BaNi2F6 [Pnma]
functional: r2SCAN+U
largest atomic moment: 1.74 μB
magnetisation: 0.00 T
lead of parallel spins over the best other order: -27 meV per magnetic atom

CuNi9O10 [P-1]
functional: r2SCAN+U
largest atomic moment: 1.66 μB
magnetisation: 0.06 T

Mn2O(BO3) [P21/c]
functional: r2SCAN+U
largest atomic moment: 4.16 μB
magnetisation: 0.00 T
lead of parallel spins over the best other order: -13 meV per magnetic atom

Ti5In2Sb [I4/mcm]
functional: r2SCAN
largest atomic moment: 0.86 μB
magnetisation: 0.00 T
size of the spin polarisation at Fermi level: 0.00 %

La3RhSn [Pnma]
functional: r2SCAN
largest atomic moment: 0.03 μB
magnetisation: 0.02 T
size of the spin polarisation at Fermi level: 0.00 %

Sc3VO6 [Ia-3]
functional: r2SCAN+U
largest atomic moment: 1.58 μB
magnetisation: 0.00 T
lead of parallel spins over the best other order: -1 meV per magnetic atom

BaW2O6 [Cmcm]
functional: HSE06
largest atomic moment: 0.20 μB
magnetisation: 0.08 T

Ca4MnFe3O10 [P21/c]
functional: r2SCAN+U
remark: the magnetic order is undecided
largest atomic moment: 3.86 μB
lead of parallel spins over the best other order: -160 meV per magnetic atom

AlTa4Te8 [F-43m]
functional: r2SCAN
remark: the magnetic order is undecided
largest atomic moment: 0.11 μB
magnetisation: 0.02 T
size of the spin polarisation at Fermi level: 43 %
lead of parallel spins over the best other order: 2 meV per magnetic atom

Ruddlesden-Popper Sr3Cr2O7
functional: r2SCAN+U
remark: the magnetic order is undecided
largest atomic moment: 1.65 μB
magnetisation: 0.00 T

Na3Mn2SbO6 [C2/m]
functional: r2SCAN+U
largest atomic moment: 4.26 μB
magnetisation: 0.00 T
lead of parallel spins over the best other order: -19 meV per magnetic atom

Ni3Cu [I4/mmm]
functional: r2SCAN
largest atomic moment: 0.76 μB
magnetisation: 0.53 T
size of the spin polarisation at Fermi level: 63 %
lead of parallel spins over the best other order: 56 meV per magnetic atom

Sc5MoN6 [P-1]
functional: r2SCAN
largest atomic moment: 0.61 μB
magnetisation: 0.00 T
size of the spin polarisation at Fermi level: 0.00 %
lead of parallel spins over the best other order: -186 meV per magnetic atom

Zr4NbC4 [I4/m]
functional: r2SCAN
remark: the magnetic order is undecided
largest atomic moment: 0.13 μB
size of the spin polarisation at Fermi level: 5 %
lead of parallel spins over the best other order: 3 meV per magnetic atom

Nd2CoN3 [Immm]
functional: r2SCAN
remark: 4f moments left out
largest atomic moment: 1.48 μB
magnetisation: 0.29 T
size of the spin polarisation at Fermi level: 71 %
lead of parallel spins over the best other order: 10 meV per magnetic atom

LaY2Co [Pnma]
functional: r2SCAN
largest atomic moment: 0.03 μB
magnetisation: 0.02 T
size of the spin polarisation at Fermi level: 46 %

Sr2RhC2 [P-3m1]
functional: r2SCAN
remark: the magnetic order is undecided
largest atomic moment: 0.01 μB
size of the spin polarisation at Fermi level: 18 %

chromium(III) fluoride [R-3c]
functional: r2SCAN+U
largest atomic moment: 2.40 μB
magnetisation: 0.00 T
lead of parallel spins over the best other order: -8.2 meV per magnetic atom
experiment: ordered moment 3 μB (for Cr, 4.2 K)

Ge2VO6 [C2/c]
functional: r2SCAN+U
largest atomic moment: 0.80 μB
magnetisation: 0.10 T
lead of parallel spins over the best other order: 1 meV per magnetic atom

double perovskite LiBa2OsO6
functional: r2SCAN
largest atomic moment: 0.44 μB
magnetisation: 0.09 T
size of the spin polarisation at Fermi level: 93 %
lead of parallel spins over the best other order: 12 meV per magnetic atom

CoBe [Pm-3m]
functional: r2SCAN
largest atomic moment: 0.51 μB
magnetisation: 0.31 T
size of the spin polarisation at Fermi level: 64 %
lead of parallel spins over the best other order: 13 meV per magnetic atom

Co2Ir [Cm]
functional: r2SCAN
largest atomic moment: 2.08 μB
magnetisation: 1.38 T
size of the spin polarisation at Fermi level: 46 %
lead of parallel spins over the best other order: 70 meV per magnetic atom

Mn2Au5 [C2/m]
functional: r2SCAN
largest atomic moment: 4.28 μB
magnetisation: 0.00 T
size of the spin polarisation at Fermi level: 0.00 %
lead of parallel spins over the best other order: -21 meV per magnetic atom

nickel orthosilicate olivine
functional: r2SCAN+U
largest atomic moment: 1.72 μB
magnetisation: 0.00 T
lead of parallel spins over the best other order: -4 meV per magnetic atom
experiment: ordered moment 2.08 μB (for Ni, 2 K, neutron powder diffraction)